Relaxed structures from a DFT study of Zn on Dy's site in Dy2O3 (Ia-3)

They can include metastable forms and reference structures, such as a clean host or a free molecule. Learned potentials proposed many of the starting structures, and made any amorphous part.

A periodic cell (Dy31O48Zn, charge -1), relaxed in r2SCAN with forces of up to 0.12 eV/Å left:
80
Lattice="0 0 -10.5989 0 10.5989 0 10.5989 0 0" pbc="T T T"
Zn 0.016 0.04 -10.566
Dy 7.995 2.261 -10.594
Dy 2.629 2.971 -10.593
O 3.819 1.379 -9.551
O 6.804 3.922 -9.56
O 1.493 6.683 -9.565
O 9.106 9.229 -9.581
O 9.585 1.487 -9.229
O 1.047 3.82 -9.223
O 6.346 6.802 -9.235
O 4.248 9.112 -9.228
O 6.68 1.036 -9.106
O 3.93 4.258 -9.096
O 9.226 6.349 -9.115
O 1.362 9.598 -9.129
Dy 5.309 2.648 -8.299
Dy 0.004 8.001 -8.345
Dy 2.971 0.007 -7.973
Dy 2.3 5.311 -7.953
Dy 7.611 5.301 -7.962
Dy 8.334 10.591 -7.998
Dy 0.006 2.632 -7.625
Dy 5.297 7.959 -7.616
O 1.378 1.049 -6.781
O 9.23 4.25 -6.806
O 3.926 6.349 -6.798
O 6.675 9.557 -6.807
O 4.257 1.506 -6.669
O 6.348 3.805 -6.674
O 1.039 6.807 -6.682
O 9.563 9.105 -6.684
O 9.11 1.373 -6.35
O 6.791 6.671 -6.352
O 3.794 9.231 -6.353
O 1.505 3.933 -6.341
Dy 10.597 0 -5.302
Dy 2.647 2.301 -5.289
Dy 7.957 2.985 -5.303
Dy 5.297 5.299 -5.303
Dy 10.597 5.299 -5.303
Dy 2.638 7.612 -5.302
Dy 7.949 8.295 -5.314
Dy 5.297 10.598 -5.301
O 6.801 1.367 -4.253
O 3.803 3.927 -4.252
O 9.088 6.661 -4.265
O 1.486 9.227 -4.262
O 1.034 1.492 -3.916
O 9.555 3.791 -3.924
O 4.247 6.793 -3.931
O 6.338 9.09 -3.937
O 3.92 1.04 -3.795
O 6.67 4.248 -3.808
O 1.366 6.345 -3.802
O 9.218 9.549 -3.822
Dy 5.299 2.638 -2.989
Dy 10.595 7.966 -2.978
Dy 8.295 5.287 -2.65
Dy 2.257 0 -2.601
Dy 2.985 5.296 -2.643
Dy 7.627 10.593 -2.632
Dy 10.588 2.6 -2.263
Dy 5.288 7.95 -2.306
O 9.224 1.019 -1.487
O 1.372 4.247 -1.49
O 6.664 6.338 -1.51
O 3.922 9.566 -1.497
O 6.345 1.488 -1.373
O 4.248 3.794 -1.37
O 9.547 6.779 -1.383
O 1.038 9.088 -1.392
O 6.779 9.22 -1.054
O 1.473 1.359 -1.003
O 9.103 3.918 -1.036
O 3.793 6.675 -1.045
Dy -0.001 5.301 -0.004
Dy 5.299 5.298 -0.004
Dy 7.968 7.628 -0.009
Dy 2.602 8.334 -0.016
Dy 5.299 10.597 -0.002

A periodic cell (Dy31O48Zn, charge +1, atomic moments summing to 1.8 μB), relaxed in r2SCAN with forces of up to 0.15 eV/Å left:
80
Lattice="0 0 -10.5989 0 10.5989 0 10.5989 0 0" pbc="T T T"
Zn 0 0.001 -10.598
Dy 7.966 2.277 -10.581
Dy 2.641 2.981 -10.569
O 3.822 1.379 -9.56
O 6.807 3.924 -9.555
O 1.495 6.696 -9.563
O 9.192 9.275 -9.648
O 9.639 1.408 -9.273
O 1.04 3.823 -9.223
O 6.348 6.815 -9.24
O 4.213 9.11 -9.231
O 1.322 9.646 -9.2
O 6.695 1.038 -9.104
O 3.92 4.25 -9.106
O 9.228 6.388 -9.111
Dy 5.315 2.653 -8.295
Dy 0.019 7.968 -8.325
Dy 2.98 0.032 -7.959
Dy 7.61 5.313 -7.955
Dy 8.321 10.579 -7.969
Dy 2.305 5.317 -7.949
Dy 0.03 2.643 -7.62
Dy 5.285 7.953 -7.614
O 1.377 1.041 -6.779
O 9.236 4.249 -6.819
O 3.922 6.349 -6.793
O 6.673 9.553 -6.812
O 4.249 1.495 -6.679
O 6.348 3.807 -6.678
O 1.046 6.81 -6.677
O 9.56 9.103 -6.699
O 9.107 1.37 -6.387
O 1.493 3.922 -6.351
O 6.789 6.675 -6.351
O 3.782 9.237 -6.352
Dy 5.297 -0.001 -5.302
Dy 10.597 0.001 -5.301
Dy 2.651 2.306 -5.284
Dy 7.951 2.987 -5.313
Dy 5.298 5.299 -5.302
Dy 10.596 5.299 -5.303
Dy 2.646 7.612 -5.288
Dy 7.944 8.294 -5.321
O 6.813 1.361 -4.252
O 3.806 3.924 -4.252
O 9.101 6.675 -4.254
O 1.488 9.23 -4.218
O 1.037 1.497 -3.903
O 9.552 3.789 -3.926
O 4.25 6.79 -3.926
O 6.348 9.104 -3.924
O 3.923 1.047 -3.791
O 6.674 4.251 -3.811
O 1.36 6.347 -3.787
O 9.218 9.557 -3.824
Dy 5.312 2.647 -2.989
Dy 10.566 7.953 -2.986
Dy 8.292 5.28 -2.655
Dy 2.275 0.019 -2.634
Dy 2.986 5.287 -2.648
Dy 7.617 10.568 -2.646
Dy 10.575 2.63 -2.278
Dy 5.28 7.946 -2.309
O 1.368 4.211 -1.493
O 6.676 6.349 -1.498
O 3.904 9.562 -1.499
O 9.272 0.953 -1.407
O 6.384 1.49 -1.371
O 4.247 3.782 -1.364
O 9.554 6.776 -1.382
O 0.966 9.179 -1.338
O 1.4 1.32 -0.951
O 9.101 3.903 -1.039
O 3.791 6.673 -1.048
O 6.775 9.22 -1.045
Dy 5.299 0 -0.002
Dy 5.298 5.298 -0.003
Dy 10.598 5.3 -0.004
Dy 7.953 7.617 -0.034
Dy 2.634 8.319 -0.023

A periodic cell (Dy31O48Zn, atomic moments summing to 0.9 μB), relaxed in r2SCAN with forces of up to 0.14 eV/Å left:
80
Lattice="0 0 -10.5989 0 10.5989 0 10.5989 0 0" pbc="T T T"
Dy 7.986 2.262 -10.589
Dy 2.633 2.974 -10.568
O 3.819 1.375 -9.555
O 6.806 3.921 -9.558
O 1.499 6.676 -9.57
O 9.195 9.278 -9.65
O 9.617 1.438 -9.253
O 1.044 3.819 -9.219
O 6.355 6.813 -9.243
O 4.24 9.109 -9.231
O 6.691 1.034 -9.105
O 3.922 4.246 -9.104
O 9.229 6.385 -9.117
O 1.374 9.588 -9.121
Dy 5.316 2.645 -8.293
Dy 0.042 7.986 -8.328
Dy 2.976 0.007 -7.958
Dy 8.338 0.003 -7.977
Dy 7.615 5.308 -7.963
Dy 2.303 5.31 -7.947
Dy 0.014 2.629 -7.623
Dy 5.295 7.955 -7.614
O 1.379 1.046 -6.774
O 9.234 4.25 -6.813
O 3.928 6.344 -6.798
O 6.681 9.557 -6.815
O 4.257 1.503 -6.667
O 6.35 3.809 -6.678
O 1.046 6.802 -6.678
O 9.559 9.104 -6.702
O 9.108 1.37 -6.359
O 6.792 6.671 -6.355
O 1.5 3.923 -6.345
O 3.799 9.228 -6.347
Dy 2.652 2.3 -5.285
Dy 7.951 2.986 -5.309
Dy 0 5.296 -5.303
Dy 5.299 5.297 -5.302
Dy 2.646 7.606 -5.297
Dy 7.947 8.293 -5.317
Dy 0.002 10.595 -5.303
Dy 5.3 10.597 -5.301
O 6.804 1.366 -4.253
O 9.098 6.669 -4.261
O 3.807 3.923 -4.248
O 1.491 9.224 -4.247
O 1.039 1.489 -3.9
O 9.551 3.79 -3.925
O 4.248 6.787 -3.926
O 6.343 9.094 -3.933
O 3.919 1.038 -3.787
O 6.67 4.25 -3.807
O 1.365 6.342 -3.792
O 9.222 9.548 -3.829
Dy 5.304 2.639 -2.988
Dy 10.587 7.963 -2.98
Dy 8.294 5.286 -2.657
Dy 2.984 5.287 -2.642
Dy 2.257 10.588 -2.623
Dy 7.626 10.584 -2.642
Dy 10.56 2.609 -2.275
Dy 5.282 7.95 -2.309
O 9.24 0.991 -1.466
O 1.369 4.207 -1.49
O 6.675 6.348 -1.498
O 3.909 9.564 -1.496
O 6.364 1.488 -1.371
O 4.245 3.781 -1.361
O 9.554 6.774 -1.386
O 0.993 9.144 -1.357
O 9.098 3.914 -1.039
O 3.794 6.673 -1.045
O 6.778 9.22 -1.047
O 1.401 1.314 -0.948
Zn 10.584 0.016 -0.004
Dy 5.298 5.298 -0.002
Dy 10.598 5.297 -0.003
Dy 7.966 7.621 -0.038
Dy 2.609 8.332 -0.012
Dy 5.299 10.596 -0.002

A periodic cell (Dy31O48Zn, charge -2, atomic moments summing to 0.7 μB), relaxed in r2SCAN with forces of up to 0.12 eV/Å left:
80
Lattice="0 0 -10.5989 0 10.5989 0 10.5989 0 0" pbc="T T T"
Dy 2.601 2.954 -10.538
Zn 0.64 0.632 -9.968
O 3.911 1.38 -9.602
O 6.798 3.903 -9.585
O 1.49 6.69 -9.563
O 8.908 9.086 -9.388
O 9.541 1.487 -9.248
O 1.008 3.903 -9.22
O 6.317 6.763 -9.244
O 4.263 9.121 -9.223
O 6.699 1.038 -9.12
O 3.919 4.246 -9.099
O 9.22 6.293 -9.129
O 1.361 9.532 -9.113
Dy 5.325 2.635 -8.321
Dy 10.548 7.989 -8.347
Dy 2.964 0.062 -8.007
Dy 2.288 5.317 -7.965
Dy 7.612 5.273 -7.98
Dy 8.299 10.58 -7.983
Dy 0.071 2.593 -7.646
Dy 5.297 7.955 -7.629
O 9.232 4.229 -6.823
O 3.927 6.343 -6.809
O 6.663 9.551 -6.802
O 1.39 1 -6.698
O 4.255 1.502 -6.689
O 6.352 3.791 -6.682
O 1.025 6.791 -6.697
O 9.571 9.095 -6.643
O 1.51 3.911 -6.355
O 6.791 6.654 -6.367
O 3.788 9.223 -6.37
O 9.13 1.377 -6.347
Dy 2.644 2.28 -5.283
Dy 7.964 2.972 -5.313
Dy 5.294 5.286 -5.315
Dy 10.587 5.285 -5.334
Dy 2.63 7.604 -5.327
Dy 7.948 8.278 -5.317
Dy 5.277 10.578 -5.316
Dy 10.581 10.59 -5.276
O 6.772 1.357 -4.292
O 3.801 3.919 -4.258
O 9.076 6.634 -4.294
O 1.48 9.211 -4.308
O 6.316 9.068 -3.966
O 1.047 1.482 -3.911
O 9.56 3.799 -3.946
O 4.242 6.783 -3.946
O 3.913 1.016 -3.809
O 6.664 4.234 -3.819
O 1.366 6.308 -3.838
O 9.203 9.514 -3.806
Dy 5.283 2.621 -2.997
Dy 0.007 7.934 -2.999
Dy 8.287 5.283 -2.661
Dy 7.611 10.597 -2.666
Dy 2.981 5.288 -2.645
Dy 2.263 10.539 -2.612
Dy 10.589 2.618 -2.311
Dy 5.292 7.939 -2.321
O 9.097 1.212 -1.7
O 1.386 4.253 -1.48
O 6.642 6.307 -1.533
O 1.222 8.9 -1.514
O 3.967 9.563 -1.506
O 6.302 1.472 -1.389
O 4.238 3.778 -1.378
O 9.523 6.795 -1.406
O 1.494 1.352 -1.068
O 6.803 9.194 -1.087
O 9.104 3.958 -1.037
O 3.808 6.654 -1.049
Dy 7.998 2.254 -0.062
Dy 0 5.325 -0.029
Dy 5.292 5.267 -0.022
Dy 7.943 7.602 -0.004
Dy 2.627 8.291 -0.02
Dy 5.334 10.573 -0.011

A periodic cell (Dy31O48Zn, charge -1), relaxed in r2SCAN with forces of up to 0.11 eV/Å left:
80
Lattice="0 0 -10.5989 0 10.5989 0 10.5989 0 0" pbc="T T T"
Dy 0.032 0.012 -10.576
Dy 2.657 2.959 -10.572
Dy 5.298 5.296 -10.591
Dy 7.946 7.611 -10.594
Dy 2.667 8.304 -10.58
Dy 5.249 10.584 -10.545
O 6.794 3.922 -9.561
O 1.502 6.669 -9.556
O 9.122 9.232 -9.555
O 3.748 1.328 -9.484
O 4.355 8.966 -9.342
O 9.552 1.501 -9.223
O 1.044 3.804 -9.231
O 6.365 6.776 -9.221
O 6.671 1.039 -9.1
O 3.923 4.25 -9.099
O 9.242 6.354 -9.102
O 1.417 9.572 -9.079
Dy 5.266 2.61 -8.273
Dy 0.028 7.966 -8.291
Dy 8.295 0.001 -7.951
Dy 2.309 5.299 -7.952
Dy 7.607 5.299 -7.951
Zn 2.816 10.576 -7.942
Dy 0.031 2.631 -7.611
Dy 5.269 7.988 -7.631
O 1.421 1.022 -6.822
O 9.244 4.245 -6.803
O 3.922 6.353 -6.805
O 6.669 9.563 -6.803
O 6.368 3.826 -6.683
O 1.044 6.795 -6.673
O 9.552 9.098 -6.679
O 4.366 1.642 -6.552
O 3.738 9.281 -6.428
O 9.123 1.367 -6.348
O 1.502 3.929 -6.347
O 6.793 6.678 -6.343
Dy 5.25 0.017 -5.356
Dy 2.67 2.294 -5.325
Dy 7.945 2.987 -5.31
Dy 0.002 5.299 -5.303
Dy 5.297 5.302 -5.313
Dy 2.655 7.639 -5.33
Dy 7.934 8.3 -5.303
Dy 0.032 10.588 -5.327
O 6.794 1.373 -4.26
O 9.098 6.674 -4.258
O 3.799 3.935 -4.247
O 1.494 9.221 -4.248
O 1.029 1.489 -3.939
O 9.549 3.805 -3.93
O 4.25 6.812 -3.942
O 6.335 9.105 -3.932
O 3.914 1.035 -3.791
O 6.669 4.257 -3.81
O 1.37 6.35 -3.809
O 9.227 9.558 -3.813
Dy 5.293 2.638 -3.001
Dy 10.594 7.955 -2.992
Dy 2.297 0 -2.652
Dy 7.592 0.001 -2.652
Dy 2.986 5.299 -2.652
Dy 8.287 5.299 -2.653
Dy 10.594 2.644 -2.312
Dy 5.292 7.962 -2.303
O 9.229 1.039 -1.49
O 1.368 4.25 -1.498
O 6.67 6.345 -1.496
O 3.913 9.564 -1.511
O 6.334 1.494 -1.371
O 4.25 3.787 -1.362
O 9.549 6.794 -1.375
O 1.029 9.11 -1.365
O 1.494 1.379 -1.057
O 3.799 6.665 -1.057
O 9.099 3.926 -1.047
O 6.793 9.226 -1.044
Dy 7.934 2.299 -0.002
Dy 0.002 5.3 -0.002

A periodic cell (Dy31O48Zn, charge +1), relaxed in r2SCAN with forces of up to 0.37 eV/Å left:
80
Lattice="0 0 -10.5989 0 10.5989 0 10.5989 0 0" pbc="T T T"
Dy 5.282 0.057 -10.551
Dy 7.942 2.314 -10.576
Dy 2.63 2.984 -10.572
Dy 5.299 5.282 -10.582
Dy 10.591 5.294 -10.584
Dy 7.963 7.603 -10.594
Dy 2.564 8.296 -10.59
O 3.722 1.342 -9.503
O 6.788 3.917 -9.541
O 1.48 6.675 -9.537
O 9.091 9.226 -9.541
O 9.543 1.494 -9.216
O 1.044 3.816 -9.21
O 6.364 6.781 -9.215
O 1.344 9.593 -9.163
O 6.658 1.037 -9.066
O 3.926 4.256 -9.076
O 9.233 6.353 -9.092
O 4.241 8.993 -9.094
Dy 0.008 7.972 -8.28
Zn 2.565 0.312 -8.217
Dy 5.261 2.618 -8.239
Dy 7.642 5.248 -7.947
Dy 2.313 5.303 -7.944
Dy 8.295 10.591 -7.936
O 3.788 9.402 -7.688
Dy 0.019 2.635 -7.609
Dy 5.442 7.831 -7.574
O 1.406 1.038 -6.825
O 9.244 4.226 -6.789
O 6.369 3.809 -6.659
O 3.941 6.404 -6.743
O 1.028 6.771 -6.658
O 9.556 9.096 -6.652
O 6.673 9.518 -6.748
O 4.371 1.614 -6.515
O 9.118 1.358 -6.326
O 1.516 3.924 -6.337
O 6.847 6.625 -6.308
Dy 5.411 0.131 -5.295
Dy 2.676 2.295 -5.305
Dy 7.968 2.991 -5.293
Dy 5.314 5.265 -5.263
Dy 10.581 5.263 -5.303
Dy 7.969 8.284 -5.26
Dy 0.033 10.593 -5.316
Dy 2.571 7.492 -5.244
O 1.603 9.221 -4.315
O 6.813 1.361 -4.239
O 3.805 3.921 -4.213
O 9.119 6.658 -4.234
O 1.058 1.467 -3.92
O 9.553 3.797 -3.919
O 4.245 6.803 -3.91
O 6.328 9.113 -3.912
O 3.964 0.995 -3.777
O 6.672 4.231 -3.777
O 1.396 6.333 -3.826
O 9.254 9.549 -3.783
Dy 5.288 2.651 -2.957
Dy 10.592 7.937 -2.987
Dy 2.324 0.005 -2.631
Dy 3.003 5.283 -2.603
Dy 8.287 5.292 -2.632
Dy 7.607 10.575 -2.606
Dy -0.001 2.643 -2.308
Dy 5.282 7.96 -2.27
O 9.202 1.06 -1.498
O 1.367 4.258 -1.488
O 6.665 6.351 -1.486
O 9.564 6.802 -1.374
O 1.033 9.098 -1.4
O 3.911 9.55 -1.382
O 6.314 1.474 -1.335
O 4.251 3.79 -1.343
O 1.486 1.374 -1.046
O 9.099 3.926 -1.029
O 3.795 6.677 -1.009
O 6.765 9.234 -0.992
Dy 10.575 0.008 -0.01

A periodic cell (Dy31O48Zn, charge +1, atomic moments summing to 1.7 μB), relaxed in r2SCAN with forces of up to 0.16 eV/Å left:
80
Lattice="0 0 -10.5989 0 10.5989 0 10.5989 0 0" pbc="T T T"
Dy 0.034 0.035 -10.582
Dy 5.297 0.037 -10.597
Dy 2.632 2.984 -10.583
O 6.796 3.945 -9.562
O 1.487 6.683 -9.553
O 9.151 9.239 -9.557
O 3.748 1.318 -9.46
O 9.555 1.506 -9.225
O 1.04 3.815 -9.23
O 6.306 6.845 -9.234
O 4.233 9.114 -9.195
O 6.677 1.048 -9.112
O 3.923 4.252 -9.114
O 9.21 6.357 -9.092
O 1.458 9.597 -9.058
Dy 5.303 2.657 -8.343
Dy 0.019 7.955 -8.283
Dy 8.306 0 -7.951
Dy 2.305 5.3 -7.951
Dy 7.609 5.301 -7.952
Zn 2.884 10.576 -7.955
Dy 0.025 2.641 -7.623
Dy 5.3 7.95 -7.566
O 1.478 0.998 -6.848
O 9.213 4.237 -6.814
O 3.922 6.352 -6.791
O 6.676 9.553 -6.792
O 4.254 1.505 -6.693
O 6.311 3.755 -6.671
O 1.041 6.787 -6.674
O 9.557 9.094 -6.679
O 3.746 9.288 -6.433
O 9.156 1.36 -6.346
O 1.488 3.917 -6.349
O 6.792 6.657 -6.344
Dy 2.616 2.304 -5.29
Dy 7.962 2.972 -5.299
Dy 5.29 5.297 -5.291
Dy 10.589 5.296 -5.304
Dy 2.634 7.616 -5.317
Dy 7.961 8.286 -5.302
Dy 0.036 10.562 -5.321
Dy 5.297 10.558 -5.3
O 6.781 1.357 -4.277
O 3.797 3.919 -4.26
O 9.103 6.67 -4.253
O 1.51 9.217 -4.24
O 1.036 1.487 -3.947
O 9.553 3.798 -3.934
O 4.247 6.808 -3.938
O 6.34 9.098 -3.929
O 3.925 1.038 -3.831
O 6.672 4.244 -3.812
O 1.373 6.342 -3.819
O 9.236 9.556 -3.818
Dy 5.297 2.648 -3
Dy 0 7.944 -2.989
Dy 7.612 0.001 -2.654
Dy 2.988 5.301 -2.651
Dy 8.285 5.298 -2.652
Dy 2.313 10.597 -2.652
Dy 10.596 2.651 -2.315
Dy 5.291 7.952 -2.304
O 9.236 1.039 -1.485
O 1.373 4.253 -1.486
O 6.671 6.356 -1.496
O 3.925 9.563 -1.468
O 6.337 1.499 -1.373
O 4.244 3.79 -1.367
O 9.548 6.801 -1.371
O 1.035 9.111 -1.357
O 1.513 1.381 -1.064
O 9.105 3.928 -1.052
O 3.797 6.682 -1.041
O 6.781 9.242 -1.031
Dy 7.96 2.312 -0.006
Dy 5.291 5.302 -0.016
Dy 10.589 5.305 -0.003
Dy 7.959 7.627 -0.005
Dy 2.617 8.299 -0.011

A periodic cell (Dy31O48Zn, charge +3, atomic moments summing to 1.8 μB), relaxed in r2SCAN with forces of up to 0.79 eV/Å left:
80
Lattice="0 0 -10.5989 0 10.5989 0 10.5989 0 0" pbc="T T T"
Dy 2.637 2.987 -10.592
O 6.78 3.932 -9.551
O 3.771 1.3 -9.464
O 1.479 6.814 -9.489
O 9.225 9.231 -9.53
O 9.51 1.532 -9.268
O 1.042 3.862 -9.255
O 6.312 6.833 -9.24
O 4.16 9.161 -9.18
O 6.662 1.042 -9.1
O 3.922 4.245 -9.113
O 9.204 6.329 -9.079
O 1.121 10.143 -8.473
Dy 5.309 2.674 -8.304
Dy 10.504 7.843 -8.194
Zn 3.635 -0.001 -7.948
Dy 2.317 5.301 -7.949
Dy 7.572 5.3 -7.949
Dy 8.302 10.598 -7.948
Dy 10.504 2.757 -7.703
Dy 5.309 7.923 -7.593
O 1.12 0.452 -7.429
O 9.203 4.27 -6.818
O 3.921 6.353 -6.782
O 6.662 9.556 -6.798
O 4.16 1.437 -6.716
O 6.314 3.765 -6.658
O 1.042 6.739 -6.642
O 9.512 9.068 -6.628
O 9.225 1.368 -6.367
O 1.479 3.786 -6.41
O 3.772 9.298 -6.432
O 6.779 6.666 -6.346
Dy 7.96 2.978 -5.295
Dy 0.007 5.269 -5.272
Dy 5.311 5.31 -5.289
Dy 2.637 7.612 -5.303
Dy 7.934 8.249 -5.28
Dy 5.334 10.581 -5.266
Dy 2.727 2.366 -5.234
Dy 10.532 10.502 -5.21
O 6.814 1.358 -4.275
O 3.803 3.921 -4.252
O 9.138 6.661 -4.245
O 1.503 9.219 -4.217
O 1.077 1.489 -4.04
O 9.553 3.791 -3.937
O 4.254 6.81 -3.936
O 6.345 9.109 -3.924
O 3.959 1.06 -3.798
O 6.686 4.249 -3.814
O 1.392 6.336 -3.807
O 9.237 9.531 -3.772
Dy 5.334 2.662 -2.973
Dy 0.021 7.917 -2.952
Dy 2.344 0 -2.649
Dy 7.607 0.001 -2.65
Dy 3.006 5.3 -2.648
Dy 8.293 5.298 -2.648
Dy 0.019 2.681 -2.345
Dy 5.332 7.938 -2.325
O 9.237 1.067 -1.526
O 1.392 4.261 -1.492
O 6.686 6.351 -1.486
O 3.959 9.541 -1.499
O 6.343 1.489 -1.374
O 4.254 3.789 -1.363
O 9.551 6.808 -1.362
O 1.077 9.11 -1.257
O 1.502 1.381 -1.08
O 9.138 3.938 -1.051
O 3.805 6.678 -1.044
O 6.815 9.241 -1.026
Dy 10.531 0.098 -0.087
Dy 2.727 8.234 -0.065
Dy 5.335 0.018 -0.031
Dy 7.933 2.349 -0.019
Dy 0.009 5.331 -0.028
Dy 5.311 5.288 -0.009
Dy 7.958 7.622 -0.001

A periodic cell (Dy31O48Zn, atomic moments summing to 0.8 μB), relaxed in r2SCAN with forces of up to 0.10 eV/Å left:
80
Lattice="0 0 -10.5989 0 10.5989 0 10.5989 0 0" pbc="T T T"
Dy 0.035 0.019 -10.577
Dy 5.268 0.02 -10.579
Dy 2.648 2.961 -10.573
O 6.792 3.935 -9.561
O 1.493 6.672 -9.558
O 9.136 9.234 -9.555
O 3.741 1.303 -9.446
O 4.335 8.983 -9.314
O 9.555 1.502 -9.223
O 1.045 3.807 -9.23
O 6.339 6.807 -9.222
O 6.676 1.041 -9.11
O 3.922 4.245 -9.104
O 9.226 6.356 -9.095
O 1.446 9.578 -9.073
Dy 5.284 2.626 -8.303
Dy 0.028 7.962 -8.289
Dy 2.307 5.3 -7.952
Dy 7.607 5.301 -7.952
Dy 8.3 0.001 -7.95
Zn 2.814 10.585 -7.945
Dy 0.029 2.636 -7.615
Dy 5.285 7.969 -7.588
O 1.448 1.019 -6.832
O 9.229 4.245 -6.809
O 3.922 6.352 -6.796
O 6.675 9.556 -6.793
O 6.346 3.8 -6.681
O 1.043 6.792 -6.674
O 9.556 9.097 -6.679
O 4.349 1.626 -6.577
O 3.736 9.302 -6.463
O 9.136 1.366 -6.346
O 1.497 3.925 -6.347
O 6.794 6.665 -6.34
Dy 2.647 2.302 -5.306
Dy 7.952 2.98 -5.304
Dy 5.291 5.299 -5.298
Dy 10.597 5.298 -5.304
Dy 2.646 7.638 -5.331
Dy 7.948 8.294 -5.299
Dy 0.035 10.58 -5.325
Dy 5.269 10.592 -5.331
O 6.785 1.365 -4.269
O 9.101 6.671 -4.255
O 3.796 3.93 -4.249
O 1.502 9.222 -4.248
O 1.032 1.489 -3.94
O 9.549 3.8 -3.932
O 4.247 6.813 -3.945
O 6.335 9.104 -3.932
O 3.918 1.033 -3.802
O 6.669 4.249 -3.81
O 1.373 6.349 -3.818
O 9.232 9.559 -3.816
Dy 5.291 2.641 -3
Dy 10.595 7.95 -2.993
Dy 2.301 0.001 -2.653
Dy 7.601 0 -2.653
Dy 2.982 5.298 -2.652
Dy 8.284 5.299 -2.652
Dy 10.596 2.647 -2.313
Dy 5.29 7.958 -2.306
O 9.232 1.038 -1.485
O 1.371 4.249 -1.488
O 6.668 6.35 -1.494
O 3.916 9.563 -1.498
O 6.338 1.499 -1.375
O 4.248 3.786 -1.361
O 9.548 6.797 -1.373
O 1.028 9.11 -1.366
O 1.501 1.378 -1.056
O 3.795 6.67 -1.055
O 9.101 3.927 -1.05
O 6.784 9.236 -1.036
Dy 7.947 2.306 -0.003
Dy 5.289 5.297 -0.006
Dy 10.594 5.299 -0.001
Dy 7.953 7.621 -0.003
Dy 2.637 8.294 -0.005

A periodic cell (Dy31O48Zn, charge +2, atomic moments summing to 0.9 μB), relaxed in r2SCAN with forces of up to 0.64 eV/Å left:
80
Lattice="0 0 -10.5989 0 10.5989 0 10.5989 0 0" pbc="T T T"
Dy 5.296 0.082 -10.592
Dy 7.958 2.317 -10.581
Dy 2.617 2.998 -10.579
Dy 5.293 5.287 -10.593
Dy 10.587 5.297 -10.587
Dy 7.958 7.606 -10.597
O 3.716 1.349 -9.499
O 6.786 3.917 -9.545
O 1.474 6.684 -9.538
O 9.094 9.223 -9.543
O 9.546 1.487 -9.214
O 1.038 3.823 -9.207
O 6.354 6.783 -9.215
O 1.351 9.59 -9.155
O 6.658 1.036 -9.083
O 3.919 4.264 -9.083
O 9.22 6.346 -9.087
O 4.257 9.054 -9.057
Zn 2.49 0.36 -8.286
Dy 5.275 2.636 -8.305
Dy 10.597 7.964 -8.277
Dy 7.645 5.243 -7.957
Dy 2.303 5.311 -7.946
Dy 8.29 10.589 -7.941
O 3.809 9.481 -7.72
Dy 0.007 2.644 -7.61
Dy 5.465 7.809 -7.563
O 1.418 1.049 -6.824
O 9.223 4.219 -6.785
O 6.327 3.77 -6.657
O 3.931 6.441 -6.746
O 1.02 6.772 -6.654
O 9.549 9.096 -6.654
O 6.658 9.51 -6.746
O 4.384 1.584 -6.548
O 9.117 1.353 -6.328
O 1.507 3.925 -6.335
O 6.848 6.604 -6.313
Dy 2.639 2.304 -5.288
Dy 7.972 2.98 -5.283
Dy 5.3 5.274 -5.253
Dy 10.57 5.262 -5.302
Dy 7.981 8.271 -5.26
Dy 0.025 10.585 -5.314
Dy 5.442 0.086 -5.244
Dy 2.554 7.483 -5.221
O 1.599 9.223 -4.312
O 6.814 1.352 -4.231
O 3.802 3.914 -4.224
O 9.113 6.654 -4.229
O 1.058 1.472 -3.924
O 9.545 3.792 -3.918
O 4.242 6.797 -3.905
O 6.339 9.1 -3.905
O 3.964 1.001 -3.8
O 6.663 4.23 -3.788
O 1.383 6.322 -3.816
O 9.254 9.546 -3.788
Dy 5.286 2.658 -2.955
Dy 10.587 7.932 -2.984
Dy 2.325 0.006 -2.634
Dy 2.998 5.283 -2.602
Dy 8.279 5.291 -2.628
Dy 7.625 10.569 -2.601
Dy 10.597 2.649 -2.305
Dy 5.277 7.955 -2.267
O 9.209 1.058 -1.495
O 1.365 4.259 -1.485
O 6.658 6.354 -1.487
O 9.556 6.805 -1.37
O 1.036 9.093 -1.398
O 3.909 9.555 -1.38
O 6.324 1.484 -1.343
O 4.247 3.791 -1.347
O 1.49 1.37 -1.044
O 9.1 3.928 -1.031
O 3.787 6.682 -1.005
O 6.76 9.241 -0.992
Dy 10.566 0.007 -0.015
Dy 2.553 8.299 -0.011
